Computed values

Ti4MoWSe2Te10 (Cm) (-3% [010] uniaxial strain) was studied in rVV10, where its density of states within about 0.4 eV of the Fermi level equals 0.802 states/eV per atom, its energy relative to the unstrained cell equals 5.109 meV/atom and its uniaxial stress, positive in tension equals -2.116 GPa.

Within OFR2, RuPdNi2B2 (Fmm2) ((010)-plane biaxial strain: -2.4%, cell clamped out of plane) (remark: doubtful: the average over energy may be far from the value at the Fermi level itself, and can even change the other way) is found to have a density of states within about 0.2 eV of the Fermi level of 0.442 states/eV per atom.

MgPd2Si2 (Cmcm) was studied in GGA-PBEsol, where its calculated band gap equals 0.00 eV.

Cl (Cmce) (under an applied pressure of 3 GPa) was studied in PET-OMat-S+D3(BJ) (machine-learned potential), where its volume equals 22.0 Å³ per atom. In experiments on Cl (Cmce) at ambient pressure, the volume is 27.53 Å³/atom (22 K, diffraction).